Calculated properties

With r2SCAN, we obtain for monoclinic NbLaBa2O6 [C2/m] (+2% axial strain along [100] at fixed cross-section) (remark: without LO-TO splitting) a top zone-centre optical mode of 750 1/cm. Calculations on rhombohedral ordered Ga0.2Al0.8P [R3m] with PBEsol yield an elastic stiffness coefficient c13 of 45.94 GPa, an elastic stiffness coefficient c33 of 167.7 GPa, an elastic stiffness coefficient c44 of 41.39 GPa, a VRH Poisson's ratio of 0.270, a Vickers hardness predicted by an empirical model of 7.093 GPa and a longitudinal acoustic velocity (polycrystalline average) of 7.423 km/s. With r2SCAN, we obtain for trigonal cerium oxyselenide (Ce2O2Se) [P-3m1] (constrained to the Ce2O2S lattice) (remark: doubtful: the cell isn't fully relaxed) an average DOS within approximately ±0.2 eV of the Fermi level of 0.965 states/eV per atom, a near-EF spin polarization of 99.51 % and a maximum site-projected spin moment of 0.898 Bohr magnetons. With r2SCAN, we obtain for TeO3 [R-3c] (-1.5% uniaxial strain along [0001]) a unit-cell edge length a of 4.969 Å, a cell parameter along the c axis of 12.87 Å, a density ρ of 6.360 g/cm3, a mean nearest-neighbor separation of 1.911 Å, a minimum first-shell coordination distance d_min of Te of 1.911 Å and a longest Te–X distance (X = first-shell neighbor) of 1.911 Å. In experiments on unstrained TeO3 (R-3c), a = 4.9, c = 13.02 Å (powder X-ray diffraction) and the density is 5.1 g/cm³. With r2SCAN, we obtain for tetragonal InKH2F4 [I422] (remark: without LO-TO splitting) a top zone-centre optical mode of 1308 1/cm. With r2SCAN, we obtain for orthorhombic PtSbSe [Pmn21] a unit-cell edge length a of 4.076 Å, a lattice constant b of 5.247 Å, a cell parameter along the c axis of 6.347 Å, a density ρ of 9.684 g/cm3 and a mean nearest-neighbor separation of 2.617 Å. With PET-OMAD-S (machine-learned potential), we obtain for Cd3SnSe4 [I-42m] (remark: doubtful: the cell is unstable against strain in DFT) an elastic stiffness coefficient c11 of 55.59 GPa, an elastic stiffness coefficient c12 of 46.98 GPa, an elastic stiffness coefficient c13 of 45.99 GPa, an elastic stiffness coefficient c33 of 55.83 GPa and an elastic stiffness coefficient c44 of -7.72 GPa. With PBEsol0, we obtain for monoclinic Al2Cs2N2S [C2/m] a calculated direct band gap of 3.103 eV. Calculations on PdNi2Al [P4/mmm] with PET-OMat-S (machine-learned potential) yield a frequency of the lowest Γ-point optical mode (negative values denote imaginary frequencies) of 145.8 1/cm. Calculations on WPt2Ni [I4/mmm] with SOGGA11 yield a cell volume per atom of 14 Å³ per atom. With HSE06+BSE, we obtain for orthorhombic NbTlO4 [Pnc2] a lowest direct exciton binding energy of 0.412 eV and a n(589 nm) with excitonic effects of 2.548. Calculations on tetragonal HgCuAgSiSe4 [I-4] with r2SCAN+D3(BJ)-ATM (remark: doubtful: the gap is so narrow that the bands may be inverted) yield a direction-averaged hole mass mh (harmonic mean) of 0.137 m_0.